{"formula": "GaIn₃P₂Sb₂", "sg": "Amm2, orthorhombic", "xc": "GAM", "V/N [Å^3/atom]": 30.5}
{"formula": "FeW₃S₄", "sg": "P1̄, triclinic", "xc": "DFT (r2SCAN)", "V/N [Å^3/atom]": 17.1}
{"formula": "Ni₂Co₂Ir₄Al₅Sc₃", "sg": "Pm, monoclinic", "xc": "SevenNet-0 (machine-learned potential)", "V/N [Å^3/atom]": 14.1}
{"formula": "NbWMo", "sg": "I4mm", "xc": "PET-MAD-S 1.6 (machine-learned potential)", "V/N [Å^3/atom]": 16.6}
{"formula": "Ga3AlP2As2", "sg": "Fmm2", "xc": "hybrid DFT (HSE06)", "V/N [Å^3/atom]": 21.5}
{"formula": "Ag4Cu3", "sg": "C2/m", "xc": "SevenNet-0 (machine-learned potential)", "V/N [Å^3/atom]": 15.4}
{"formula": "ordered GaP₀.₅As₀.₅", "sg": "P4/mmm, tetragonal", "xc": "GFN1-xTB (tight binding)", "V/N [Å^3/atom]": 19.0}
{"formula": "PbInZn₄Si₂As₈", "sg": "Amm2, orthorhombic", "xc": "DFT (r2SCAN)", "V/N [Å^3/atom]": 23.5}
{"formula": "NiFe₃B₄", "sg": "Imm2, orthorhombic", "xc": "PET-OMat-S (machine-learned potential)", "V/N [Å^3/atom]": 8.0}
{"formula": "Ga₄ZnMgSe₆Te₂", "sg": "C2, monoclinic", "xc": "DFT (LDA)", "V/N [Å^3/atom]": 25.4}
{"formula": "VMn5Ga4", "sg": "P4/mmm", "xc": "PET-OMat-S (machine-learned potential)", "V/N [Å^3/atom]": 13.2}
{"formula": "Ru₃TaGe₂", "sg": "P4/mmm, tetragonal", "xc": "DFT (r2SCAN)", "V/N [Å^3/atom]": 14.3}
{"formula": "V4AgTe8", "sg": "F-43m", "xc": "DFT (PBEsol)", "V/N [Å^3/atom]": 24.8}
{"formula": "Zn₆Ti₂Sc", "sg": "P6/mmm, hexagonal", "xc": "DFT (PBEsol)", "V/N [Å^3/atom]": 15.2}
{"formula": "Ag2Nb2Se5S", "sg": "Amm2", "xc": "DFT (PBEsol)", "V/N [Å^3/atom]": 19.8}
{"formula": "La₄SbSe₃", "sg": "Pmmm, orthorhombic", "xc": "DFT (r2SCAN)", "V/N [Å^3/atom]": 30.2}
{"formula": "Al₆Ag₆YLa₂", "sg": "Fmmm, orthorhombic", "xc": "PET-OMat-S (machine-learned potential)", "V/N [Å^3/atom]": 21.3}
{"formula": "Ga₂AuIrLa", "sg": "P4/nmm, tetragonal", "xc": "DFT (r2SCAN)", "V/N [Å^3/atom]": 19.9}
{"formula": "Si₅CGe₄", "sg": "I4̄, tetragonal", "xc": "PET-MAD-S 1.6 (machine-learned potential)", "V/N [Å^3/atom]": 18.5}
{"formula": "LaBiO4", "sg": "C2/c", "xc": "DFT (r2SCAN)", "V/N [Å^3/atom]": 14.9}
{"formula": "PtNiTa₅Ti", "sg": "Pmm2, orthorhombic", "xc": "hybrid DFT (HSE06)", "V/N [Å^3/atom]": 16.5}
{"formula": "Mo₅Nb", "sg": "C2/m, monoclinic", "xc": "PET-MAD-S 1.6 (machine-learned potential)", "V/N [Å^3/atom]": 16.0}
{"formula": "Ba4Zn2In", "sg": "R-3m", "xc": "DFT (PBEsol)", "V/N [Å^3/atom]": 37.7}
{"formula": "Ni₆Pd₆Fe₂CoMn", "sg": "I4mm, tetragonal", "xc": "DFT (r2SCAN)", "V/N [Å^3/atom]": 12.7}
{"formula": "Mg3Pr", "sg": "Fm-3m", "xc": "DFT (r2SCAN)", "V/N [Å^3/atom]": 25.9, "lab value": "volume = 25.48 Å³/atom (diffraction)"}
{"formula": "La2Mn2Rh3B4", "sg": "Fmmm", "xc": "DFT (r2SCAN)", "V/N [Å^3/atom]": 14.0}
{"formula": "In₂NiY", "sg": "Cmcm, orthorhombic", "xc": "DFT (PBEsol)", "V/N [Å^3/atom]": 20.0, "lab value": "volume = 20.52 Å³/atom (diffraction)"}
{"formula": "Cs2SnF6", "sg": "P-3m1", "xc": "SevenNet-l3i5 (machine-learned potential)", "V/N [Å^3/atom]": 20.6}
{"formula": "MgCs₂BrCl₃", "sg": "Immm, orthorhombic", "xc": "hybrid DFT (HSE06)", "V/N [Å^3/atom]": 33.7}
{"formula": "Mo₂Hf₂C₃", "sg": "C2/m, monoclinic", "xc": "DFT (PBEsol)", "V/N [Å^3/atom]": 12.5}
{"formula": "tungsten trisulfide", "sg": "P4/nmm, tetragonal", "xc": "PET-OMAD-S (machine-learned potential)", "V/N [Å^3/atom]": 28.4}
{"formula": "NiMo₂", "sg": "I4/mcm, tetragonal", "xc": "DFT (r2SCAN)", "V/N [Å^3/atom]": 14.0}